r2SCAN+D3(BJ) run on GaAl2B2Sb5 (No. 160) finished: V/N = 24.4 Å³ per atom
HSE06 run on FeNb2TeS5 (No. 8) finished: net spin moment = 0.25 Bohr magnetons per atom
r²SCAN run on SrCaNI (R-3m) finished: elastic tensor component C33 = 91.97 GPa, elastic tensor component C44 = 27.27 GPa, ν (Hill average) = 0.244, longitudinal sound speed in the polycrystalline material = 4.524 km/s, transverse wave speed c_T in a polycrystalline solid = 2.631 km/s, Debye temperature derived from elastic moduli = 297.4 K
LDA run on hanawaltite (Hg7O3Cl2), -2% biaxial strain in the (001) plane (remark: doubtful: it relaxed to a cell whose proportions differ from the given one's by over 8%) finished: calculated electronic band gap = 0.77 eV
N12 run on C2H8BrN (C2/m), on the lattice of C2H8IN finished: electron band mass = 0.90 m_0
HSE06 run on SrHg2Sn2 (No. 11) finished: V/N = 28.6 Å³ per atom
MACE-MPA-0+D3(BJ) (machine-learned potential) run on CO2 (P42/mnm) (remark: doubtful: it relaxed to a cell whose proportions differ from the given one's by over 8%) finished: V/N = 17.1 Å³ per atom; vs measured: CO2 (Pa-3): volume = 14.82 Å³/atom (150 K, diffraction)
GAM run on Co4Pt5Cu (No. 123), +2% biaxial strain in the (001) plane finished: net spin moment = 1.03 Bohr magnetons per atom
BEEF-vdW run on SeO2 (No. 225) finished: V/N = 11.2 Å³ per atom; vs measured: SeO2 (P42/mbc): volume = 14.65 Å³/atom (173 K, diffraction)
r²SCAN run on Sc9Al3SO2 (P-3m1) finished: crystal density = 3.341 g/cm³, mean NN distance = 2.396 Å, cell length a = 6.363 Å, c = 7.791 Å, mean Sc-site bond distance (CN = 2) = 2.251 Å
SOGGA11 run on C6H2Br2N2O (P212121), at 3 GPa (remark: doubtful) finished: m_h* (harmonic average over directions) = 6.970 m_0
HSE06@PBE run on double perovskite Ba2YNbO6 finished: calculated minimum direct band gap = 4.880 eV; vs measured: band gap = 3.8 eV (powder, diffuse reflectance)
MACE-MPA-0 (machine-learned potential) run on La3Fe2O7 (No. 139) finished: lowest zone-center optical phonon frequency (negative if imaginary) = -292.8 cm^-1
r²SCAN run on CsPbI3 (No. 63) finished: crystal density = 5.092 g/cm³, mean NN distance = 3.375 Å, cell length a = 4.783 Å, b = 15.84 Å, c = 12.41 Å, mean Cs-site bond distance (CN = 8) = 3.959 Å
PBEsol run on As2InSe4Cl (C2/m) finished: compression modulus = 35 GPa
N12 run on Ni6CuGe (P-6m2), +3% uniaxial strain along [1-100] finished: density of states N(E) averaged over approximately E_F ± 0.2 eV = 1.264 states/eV per atom, spin polarisation near the Fermi level = -34.49 %, largest single-site spin moment (m_max) = 0.197 μB
BEEF-vdW run on Sn4Si3Ge (No. 156), -1.5% biaxial strain in the (0001) plane finished: calculated minimum direct band gap = 0.286 eV
vdW-DF-cx run on W4C3 (No. 166), on the lattice of V4C3 finished: density of states N(E) averaged over approximately E_F ± 0.2 eV = 0.412 states/eV per atom
r²SCAN run on BaSrSb2O6 (No. 8), on the lattice of BaSrBi2O6 finished: strong-absorption onset (α = 10 μm⁻¹) = 2.102 eV, reflectance R at λ = 589 nm = 30.13 %, RI at 589 nm = 3.360, extinction coefficient at 589 nm = 0.478, RI at 193 nm = 1.988, extinction coefficient at 193 nm = 0.943
optB86b-vdW run on Sc2Ge3 (No. 71) finished: density of states N(E) averaged over approximately E_F ± 0.2 eV = 0.454 states/eV per atom
r2SCAN+SOC run on AuIn (No. 62), +3.6% uniaxial strain along [100] finished: density of states N(E) averaged over approximately E_F ± 0.2 eV = 0.310 states/eV per atom, longitudinal stress in uniaxial tension (+) or compression (−) = 0.642 GPa
r2SCAN0 run on Ca3Al3Sn2TaO14 (No. 150) finished: calculated minimum direct band gap = 5.943 eV
HSE06 run on Ir7Ni2 (No. 162) finished: calculated electronic band gap = 0.00 eV
WC run on CaSnZn2O4 (No. 25) (remark: doubtful: it includes the strain energy of another functional's geometry) finished: E_form = -1.71 eV per atom